In2GaPSb2 (#119) was studied in PET-OMAD-S (machine-learned potential) (remark: without LO-TO splitting), where its ω_max(Γ) equals 284 cm-1.
the Ni-Li compound NiLi (#221) was studied in PBEsol (remark: without LO-TO splitting), where its ω_max(Γ) equals 453 cm-1.
Sr4GeBr4 (#215) was studied in LDA (remark: without LO-TO splitting), where its ω_max(Γ) equals 164 cm-1.
Within MACE-MPA-0 (machine-learned potential), MnFePdNi (P3m1) (remark: without LO-TO splitting) is found to have an ω_max(Γ) of 243 cm-1.
the La-Hg compound LaHg2 (#191) (-3% biaxial strain in the (0001) plane, other dimensions held) was studied in PBEsol (remark: without LO-TO splitting), where its ω_max(Γ) equals 141 cm-1.
Within PET-OMat-S+D3(BJ) (machine-learned potential), Ge3Si3N8 (#146) (remark: without LO-TO splitting) is found to have an ω_max(Γ) of 902 cm-1.
ZnSbS (Pnma) was studied in PET-OMat-S (machine-learned potential) (remark: without LO-TO splitting), where its ω_max(Γ) equals 290 cm-1.
Within GFN1-xTB (tight binding), Al2PAs (#156) (remark: without LO-TO splitting) is found to have an ω_max(Γ) of 388 cm-1.
Within PBEsol, SiGe (#156) (+2.4% biaxial strain in the (0001) plane) (remark: without LO-TO splitting) is found to have an ω_max(Γ) of 450 cm-1. Measurements on Si0.5Ge0.5 (diamond-type random alloy, Fd-3m) find a highest zone-centre phonon of 490 cm⁻¹ (film, 300 K, Raman scattering).
the Ta-Ag compound Ta2Ag (#140) was studied in PET-OMat-S (machine-learned potential) (remark: without LO-TO splitting), where its ω_max(Γ) equals 302 cm-1.
Within MACE-MPA-0 (machine-learned potential), rock-salt ScS (Fm-3m) (+1% biaxial strain in the (001) plane) (remark: without LO-TO splitting) is found to have an ω_max(Γ) of 288 cm-1.
Within Tersoff (force field), GeSi3 (#44) (+0.5% biaxial strain in the (010) plane) (remark: without LO-TO splitting) is found to have an ω_max(Γ) of 520 cm-1. As measured, Si0.75Ge0.25 (diamond-type random alloy, Fd-3m) has a highest zone-centre phonon of 502 cm⁻¹ (film, 300 K, Raman scattering).
Within PBE, titanium platinum silicide (TiPtSi) (#62) (+1.6% biaxial strain in the (001) plane) (remark: without LO-TO splitting) is found to have an ω_max(Γ) of 425 cm-1.
Within MACE-MPA-0 (machine-learned potential), Mg2HgSeTe2 (I-4m2) (remark: without LO-TO splitting) is found to have an ω_max(Γ) of 253 cm-1.
cadmium mercury nickel oxide (CdHgNi4O8) (#119) was studied in PET-OMat-S (machine-learned potential) (remark: without LO-TO splitting), where its ω_max(Γ) equals 614 cm-1.
Within PET-OMat-S+D3(BJ) (machine-learned potential), GaB5N3P3 (#38) (remark: without LO-TO splitting) is found to have an ω_max(Γ) of 1561 cm-1.